monoclinic Hf<sub>5</sub>Zr<sub>2</sub>N<sub>2</sub> (C2/m, No. 12) by PBEsol -> bulk modulus B 145 GPa
orthorhombic SrGaAlTe<sub>4</sub> (I222, No. 23) by r2SCAN+rVV10 -> bulk modulus B 29 GPa
TmCoSi2 (Cmcm) by r²SCAN -> bulk modulus B 139 GPa
InRe4C14O14I3 (C2/c) by r2SCAN+rVV10 -> bulk modulus B 10 GPa
Ti3CrPt12 (P4/mmm) by r²SCAN -> bulk modulus B 249 GPa
rhombohedral chromium diboride (R-3m, No. 166) by r²SCAN -> bulk modulus B 283 GPa [experiment: CrB2 (P6/mmm): bulk modulus 228 GPa]
Heusler Cu2HfAl (Fm-3m) by r²SCAN -> bulk modulus B 149 GPa
cubic SrPt<sub>4</sub>Bi<sub>12</sub> (Im-3, No. 204) by r2SCAN+rVV10 -> bulk modulus B 76 GPa
cubic Y<sub>4</sub>CoGa<sub>12</sub> (Im-3m, No. 229) by r²SCAN -> bulk modulus B 87 GPa
orthorhombic Ba<sub>5</sub>Pd<sub>6</sub> (Cmmm, No. 65) by r²SCAN -> bulk modulus B 38 GPa
tetragonal Hf<sub>3</sub>Tc<sub>2</sub>Pt (P4/mmm, No. 123) by r²SCAN -> bulk modulus B 197 GPa
hexagonal GST-147 (P-3m1, No. 164) by r2SCAN+rVV10 -> bulk modulus B 34 GPa